crystal	symmetry	case	measured	theory	remark	result
SrPt3Si2	P6/mmm	-	-	HSE06	-	formation energy from the elements -1.0 eV per atom
Cd₂YBiO₆	R3, No. 146	-	-	r2SCAN	-	calculated energy gap 1.6 eV
RbScZnBr₃Cl₃	P1, No. 1	-	-	r2SCAN	doubtful	hole effective mass (harmonic mean over directions) 2.241 m_e
In₂Ga₂AlAs₅	I-4m2, No. 119	under biaxial strain of -0.8% in the (001) plane	-	r²SCANh+SOC	-	calculated lowest direct bandgap 1.182 eV; strain energy 1.071 meV/atom; mean in-plane normal stress in the tension-positive convention -0.874 GPa
CaCu₂SiS₄	I-42m, No. 121	-	-	PBEsol	without LO-TO splitting	top zone-centre optical mode 511 cm-1
Ta2MoB4	Immm	-	-	SevenNet-l3i5 (machine-learned potential)	without LO-TO splitting	top zone-centre optical mode 714 cm-1
C49 hafnium disilicide	-	-	volume 16.23 Å³/atom (diffraction)	HSE06	-	volume per atom 16 Å^3/atom
Ni₂SnO₄	Fd-3m, No. 227	fixed Ni₂GeO₄ cell	-	mBEEF	-	net magnetic moment μ 0.6 μ_B/atom
BaLu₂Se₄	Fd-3m, No. 227	-	BaLu2Se4 (Pnma): volume 27.54 Å³/atom (293 K, diffraction)	MS0	-	volume per atom 33 Å^3/atom
Fr2AgSbBr2Cl4	I4/mmm	-	-	PBEsol	-	second-order elastic constant C13 19.36 GPa; second-order elastic constant C33 53.20 GPa; second-order elastic constant C44 8.05 GPa; VRH Poisson's ratio 0.340; polycrystalline P-wave velocity 2.887 km s⁻¹; polycrystalline shear wave velocity 1.422 km s⁻¹
Zn₃InAlSeS₅	R3, No. 146	-	-	PBEsol	-	electron effective mass 0.21 m_e
BaPbZr₂O₆	Imm2, No. 44	-	-	SevenNet-l3i5+D3(BJ) (machine-learned potential)	-	formation energy from the elements -2.9 eV per atom
BaPBiO₆	P312, No. 149	-	-	PET-MAD-S 1.6+D3(BJ) (machine-learned potential)	-	polycrystalline shear modulus in the Voigt-Reuss-Hill approximation 41.73 GPa; Hill-averaged Young's modulus 110.4 GPa; second-order elastic constant C11 212.0 GPa; second-order elastic constant C12 108.9 GPa; second-order elastic constant C13 56.24 GPa; second-order elastic constant C33 125.4 GPa
LuTaSe₄	C2/c, No. 15	-	-	r2SCAN	-	volume per atom 24 Å^3/atom
In₃Ga₃As₂Sb₄	Pmm2, No. 25	-	-	LDA	doubtful: it includes the strain energy of another functional's geometry	formation energy from the elements -0.1 eV per atom
K₂HgTe	Fm-3m, No. 225	-	-	LDA	-	volume per atom 31 Å^3/atom
Cu₃Zn	I4/mmm, No. 139	-	-	LDA (VWN)	-	near-Fermi-level density of states (DOS, window half-width ≈ 0.2 eV) 0.287 states/eV per atom; mean magnitude of the group velocity on the Fermi surface 11.43 10⁵ m/s
CsSrAs	P4/nmm, No. 129	-	-	PBEsol	-	electron effective mass 0.22 m_e
zinc-blende GaN	F-43m	-2.4% biaxial strain in the (001) plane	-	r2SCAN	-	strain energy 12.06 meV/atom; mean in-plane normal stress in the tension-positive convention -7.057 GPa
Hf₂W₃VC₆	P3m1, No. 156	-	-	PET-OMAD-S (machine-learned potential)	-	second-order elastic constant C44 204.5 GPa; VRH Poisson's ratio 0.279; polycrystalline P-wave velocity 6.022 km s⁻¹; polycrystalline shear wave velocity 3.336 km s⁻¹; Debye temperature (elastic) 503.8 K
NbMoN	P4/nmm, No. 129	under biaxial strain of -1% in the (001) plane	-	r2SCAN	-	volume per atom 12 Å^3/atom
MgPb₂SnS₄	P2/m, No. 10	-	-	LDA	-	volume per atom 22 Å^3/atom
GeSi₇	Amm2, No. 38	-	-	r2SCAN	-	calculated lowest direct bandgap 0.845 eV
W₂IrPt	Pmm2, No. 25	-	-	PET-OMat-S (machine-learned potential)	-	softest optical mode frequency at q = 0 (negative if unstable) 97.34 cm-1